| Compound | Symmetry | Case | experiment | Theory | Theoretical VBM–CBM gap [eV] |
|---|---|---|---|---|---|
| monoclinic C$_2$H$_3$AgClN | P2$_1$/m, #11 | at p = 4.5 GPa | - | DD-RSH-CAM | 5.5 |
| LaAg2Al3 | P6/mmm | - | - | HSEsol | 0.0 |
| rhombohedral Al$_3$PO$_7$ | R3m, #160 | - | - | DD-RSH-CAM | 10.0 |
| tetragonal CaSc$_2$Se$_4$ | I422, #97 | lattice parameters set to CaAl$_2$Se$_4$ values | - | DD-r2SCANH | 2.3 |
| 2H-AlP | - | +1.6% (0001) biaxial strain, out-of-plane dimension fixed | unstrained AlP (F-43m): band gap = 2.5 eV | hybrid DFT (HSE06) | 2.7 |
| monoclinic YCuSnSe$_2$S | Cc, #9 | - | - | evGW@r2SCAN | 2.0 |
| tetragonal BaPbO$_3$ | - | - | - | hybrid DFT (HSE06) | 0.4 |
| monoclinic K$_2$ScBiTe$_4$ | P2/m, #10 | - | - | hybrid DFT (HSE06) | 2.1 |
| tetragonal BeZnSe$_2$ | P$\bar{4}$m2, #115 | -1% strain applied along the [001] axis | - | hybrid DFT (HSE06) | 3.5 |
| α-cristobalite SiO2 | P41212 | +1% biaxial strain in the (100) plane | unstrained SiO2 (quartz, P3121): band gap = 9.0 eV (approximate) | DFT (LDA) | 5.9 |
| tetragonal LiGaS$_2$ | I$\bar{4}$2d, #122 | lattice parameters set to LiAlS$_2$ values | unstrained LiGaS2 (orthorhombic Pna21): band gap = 4.15 eV (single crystal, optical absorption) | r2SCAN0 | 5.3 |
| orthorhombic ordered Zn$_{0.25}$Hg$_{0.75}$Se$_{0.5}$Te$_{0.5}$ | Cmm2, #35 | - | - | hybrid DFT (HSE06) | 0.3 |
| Na3TeH | Pm-3m | - | - | HSE12 | 3.8 |
| CaO | - | biaxial ε$_∥$ = -1%, (111) plane | unstrained CaO (Fm-3m): band gap = 7.0 eV | PBEsol+D3(BJ) | 3.5 |
| orthorhombic LiO$_2$Cl | Cmcm, #63 | - | - | evGW0@r2SCAN | 7.2 |
| Zn4SSeTe2 | P-42m | - | - | hybrid DFT (HSE06) | 1.9 |
| 15R-ZnS | - | -1.5% strain applied along the [1$\bar{1}$00] axis | unstrained ZnS (β, zincblende, F-43m): band gap = 3.84 eV | DFT (r2SCAN) | 2.7 |
| monoclinic CaMg$_3$Se$_4$ | Cm, #8 | at p = 2 GPa | - | evGW0@PBEsol | 3.2 |
| rhombohedral CsK$_2$Cu$_3$As$_2$ | R$\bar{3}$m, #166 | at p = 8 GPa | - | hybrid DFT (HSE06) | 1.5 |
| In2AlAs3 | P63mc | - | - | TASK | 1.3 |
| orthorhombic VCr$_3$B$_2$ | Fmm2, #42 | -0.8% strain applied along the [001] axis | - | WC | 0.0 |
| tetragonal La$_3$Zn$_2$Ge | P4/mmm, #123 | - | - | HSE03 | 0.0 |
| tetragonal TiVGe | P4/nmm, #129 | sheared by +3.6% between the [001] and [110] axes | - | hybrid DFT (HSE06) | 0.0 |
| Bi2Se2ICl | Cm | - | - | HLE17 | 1.8 |
| triclinic MgCu$_4$Te$_2$Se$_3$ | P1, #1 | - | - | DFT (r2SCAN) | 0.0 |
| trigonal CaPd$_2$AgZn$_2$ | P$\bar{3}$m1, #164 | - | - | DFT (LDA) | 0.0 |
| monoclinic CaGeSe$_2$ | Pm, #6 | - | - | hybrid DFT (HSE06) | 1.1 |
| orthorhombic BeZn$_2$S$_3$ | Imm2, #44 | - | - | DSH | 4.7 |
| rhombohedral SnCd$_4$Se$_4$Te | R3m, #160 | lattice parameters set to SnGe$_4$Se$_4$Te values | - | hybrid DFT (HSE06) | 0.0 |
| tetragonal Nb$_2$S | P4/nmm, #129 | - | - | OFR2 | 0.0 |
| tetragonal NbNi$_2$Al | P4/mmm, #123 | - | NbNi2Al (Fm-3m): band gap = 0 eV (a metal, no gap) | WC | 0.0 |
| TaNbRu6 | P4/mmm | - | - | HISS+SOC | 0.0 |